Formula, Space group, System, Functional, Remark, Result, measured
HfS2, P63/mmc, same cell size and shape as TiS2, MS-PBEl, doubtful: the gap is so narrow that the bands may be crossed or inverted, calculated energy band gap 0.05 eV, unstrained HfS2 (P-3m1): band gap = 1.96 eV (indirect)
BaTi2AlO6, Cm, -, SevenNet-l3i5 (machine-learned potential), -, formation energy -2.81 eV/atom, -
CsICl6, R-3, under biaxial strain of -4.5% in the (0001) plane, WC, -, calculated direct band gap 2.643 eV, -
Zr4NiPt3Ge4, Pm, uniaxial [010] strain of -3%, DFT-PBEsol, -, "DOS near EF (about ±0.4 eV) 0.306 states/eV per atom; strain energy 9.059 meV atom⁻¹; uniaxial stress (+ tensile, − compressive) -5.687 GPa", -
Ti2FeIr2CuGa2, P-4m2, "P-4m2 ordering, 100% unlike pairs", DFT-PBEsol, -, DOS near EF (about ±0.4 eV) 0.564 states/eV per atom, -
WGe2, I4/mmm, "+2.4% biaxial strain in the (110) plane, other dimensions held", PBEsol+D3(BJ)+SOC, -, DOS near EF (about ±0.2 eV) 0.328 states/eV per atom; mean magnitude of the group velocity on the Fermi surface 4.376 10⁵ m/s, -
GeBi4STe6, P-3m1, -, r²SCAN+rVV10, -, electron effective mass 0.26 m0, -
Au3I2ClBr6, C2/m, -, DFT-PBEsol, -, "shear modulus (VRH average) 6.14 GPa; Young's modulus (Voigt–Reuss–Hill average) 16.95 GPa; Poisson's ratio (Hill) 0.381; speed of sound (longitudinal, polycrystalline) 2.271 km s⁻¹; polycrystalline shear wave velocity 0.996 km s⁻¹; Debye temperature from elastic constants 107.3 K", -
LaErNi4Ga2, P-6m2, -, PET-OMat-S (machine-learned potential), without LO-TO splitting, maximum zone-center phonon frequency (no LO-TO splitting) 239 cm-1, -
Ni5GaP, P4/mmm, -, DFT-r2SCAN, -, cell volume per atom 11.3 Å3/atom, -
Sr3HfFeRuO9, P3m1, -, MACE-MPA-0 (machine-learned potential), -, cell volume per atom 13.1 Å3/atom, -
ordered HgS0.25Te0.75, P-43m, under biaxial strain of -0.75% in the (001) plane, DFT-HSE06, -, calculated energy band gap 0.00 eV, -
Mg2SnS4, I-42m, under biaxial strain of +1.2% in the (100) plane, DFT-PBEsol, -, cell volume per atom 25.1 Å3/atom, -
Pt2Te3, R-3m, -, rev-vdW-DF2, -, DOS near EF (about ±0.2 eV) 0.295 states/eV per atom, -
Pd8SbP2, C2/m, under biaxial strain of +0.75% in the (100) plane, DFT-PBEsol, -, cell volume per atom 15.1 Å3/atom, -
Li2CrBr4, C2/m, -, DFT-r2SCAN, -, cell volume per atom 23.5 Å3/atom, -
Ca2SeF2, P-3m1, same cell size and shape as Ca2SF2, SevenNet-l3i5 (machine-learned potential), -, shear modulus (VRH average) 34.77 GPa; Young's modulus (Voigt–Reuss–Hill average) 90.61 GPa; C11 112.6 GPa; C12 53.24 GPa; C13 57.85 GPa; C33 128.2 GPa, -
Ge6Se5Te, C2/m, -, DFT-r2SCAN, doubtful: the gap is so narrow that the bands may be crossed or inverted, calculated direct band gap 0.118 eV, -
scheelite-type CaMoO4, I41/a, at 4 GPa, DFT-HSE06, -, cell volume per atom 12.6 Å3/atom, CaMoO4 (I41/a) at ambient pressure: volume = 12.98 Å³/atom (diffraction)
ordered ZnS0.5Se0.5, Cm, uniaxial [100] strain of -1%, Stillinger-Weber (force field), -, "strain energy 0.535 meV atom⁻¹; uniaxial stress (+ tensile, − compressive) -0.782 GPa", -
NbW2Se2Te4, P3m1, -, DFT-HSE06, doubtful: it includes the strain energy of another functional's geometry, formation energy -0.40 eV/atom, -
Zn4SiGe3O12, Cm, under biaxial strain of +2% in the (010) plane, DFT-HSE06, -, calculated energy band gap 4.71 eV, -
TaVO5, Pmc21, under biaxial strain of +4.5% in the (001) plane, DFT-HSE06, -, calculated direct band gap 2.866 eV, -
Ti3Ta2NbGe4, Amm2, under biaxial strain of -1% in the (001) plane, DFT-PBEsol, -, cell volume per atom 15.7 Å3/atom, -
TiTe3, P4/mmm, "+2% biaxial strain in the (110) plane, other dimensions held", SCAN+rVV10, -, DOS near EF (about ±0.2 eV) 0.484 states/eV per atom; mean magnitude of the group velocity on the Fermi surface 7.998 10⁵ m/s; spin polarization P close to the Fermi level 45.61 %; largest on-site spin moment 1.657 Bohr magnetons; strain energy 11.07 meV atom⁻¹; direction-averaged in-plane stress σip (positive for tension) 2.962 GPa, -
C18H8N4O2, C2/m, uniaxial [100] strain of -2%, SevenNet-0+D3(BJ) (machine-learned potential), -, "strain energy 0.032 meV atom⁻¹; uniaxial stress (+ tensile, − compressive) -0.107 GPa", -
Li8WSe3O16, P2, -, DSH, -, calculated energy band gap 6.16 eV, -
CuScTe2, I-42d, -, DFT-HSE06, -, calculated energy band gap 1.85 eV, -
Mo2VReS8, Imm2, +2.4% biaxial strain in the (010) plane, rev-vdW-DF2, doubtful: the gap is so narrow that the bands may be inverted, hole effective mass mh* harmonically averaged over directions 0.760 m0, -
Rb2NaP, P63/mmc, -, DFT-PBEsol, -, cell volume per atom 33.0 Å3/atom, -
Pt3Se, Cmcm, P = 4 GPa, DFT-r2SCAN, -, distance from Se to its farthest first-shell neighbor 3.069 Å; change in cell volume -3.222 %, -
elpasolite Cs2NaScCl6, -, -, DFT (LDA), doubtful, hole effective mass mh* harmonically averaged over directions 1.448 m0, -